triclinic As4Ru (No. 2) was studied in DFT (PBEsol), where its hole eff. mass (directional harmonic avg.) equals 0.398 m_e, its isotropic shear modulus μ (Hill approximation) equals 73.87 GPa, its Hill Young's modulus E_H equals 184.3 GPa, its highest Gamma-point phonon wavenumber of the calculated cell equals 296.9 cm⁻¹, its Poisson's ratio from the Hill-averaged bulk and shear moduli equals 0.247 and its longitudinal sound speed in the polycrystalline material equals 5.562 km s⁻¹.

Within r2SCAN meta-GGA, tetragonal ordered Hf0.5Ti1.5MoPt (No. 107) is found to have a unit-cell parameter a of 4.549 angstrom, a lattice parameter c of 12.55 angstrom, a density ρ of 11.56 g/cm³, an avg. NN distance r_NN of 2.734 angstrom, a distance from titanium to the closest atom in its first coordination shell of 2.695 angstrom and a largest Ti–ligand distance in the first coordination shell of 3.263 angstrom.

La5SbP4 (Immm) was studied in OFR2 (remark: doubtful: it includes the strain energy of another functional's geometry), where its heat of formation equals -1.63 eV per atom.

double perovskite AgBr6Cs2Sc was studied in GW (G₀W₀@r2SCAN), where its calculated direct band gap equals 5.463 eV.

Within DFT (PBEsol), orthorhombic Mg3O8V2 (No. 64) ([001] axis strained uniaxially by +1.2%) is found to have an average volume per atom of 11.1 A^3/atom.

rhombohedral BaF6Si (No. 166) was studied in PET-MAD-S 1.6 (machine-learned potential), where its average volume per atom equals 13.1 A^3/atom. Experimentally, it has a volume of 13.08 Å³/atom (diffraction).

SrAgPO4 (I-4) (on the lattice of CaAgPO4) was studied in PBE0, where its calculated direct band gap equals 5.236 eV.

Within r2SCAN meta-GGA, Ca4Ag3AuAs4 (Imm2) (on the lattice of Ca4Ag3AuP4) is found to have a lowest Γ-point phonon frequency excluding acoustic modes (imaginary reported as negative) of -41.86 cm⁻¹.

Within MACE-MPA-0 (machine-learned potential), rhombohedral Al3BSb4 (No. 160) (pressure: 0.5 GPa) (remark: without LO-TO splitting) is found to have a top zone-centre optical mode of 456 cm⁻¹.

trigonal SSnTe7Zr3 (No. 156) ((0001) in-plane biaxial strain of -2.4%) was studied in r2SCAN+rVV10, where its average volume per atom equals 29.5 A^3/atom.

rhombohedral Ge2MgO5Zn2 (No. 160) was studied in HSE06 hybrid DFT, where its average volume per atom equals 14.0 A^3/atom.

Within DFT (PBEsol), rhombohedral Br6In2NaY (No. 146) (under +3.6% shear between [0001] and [11-20]) is found to have a calculated band gap E_g of 3.12 eV.

triclinic ordered Mg0.5Hg0.5SnAs1.5P0.5 (No. 1) ((001) in-plane biaxial strain of +0.75%) was studied in r2SCAN meta-GGA, where its E_strain equals 0.680 meV atom⁻¹ and its mean in-plane stress (negative in compression) equals 0.526 GPa.

Within DFT (PBEsol), cubic BiK2Rb (No. 225) is found to have an average volume per atom of 40.1 A^3/atom.

Na2H2I3Br (Fmm2) was studied in DFT-LDA, where its calculated direct band gap equals 2.789 eV.

orthorhombic PtRh3 (No. 65) was studied in DFT (PBEsol), where its heat of formation equals -0.01 eV per atom.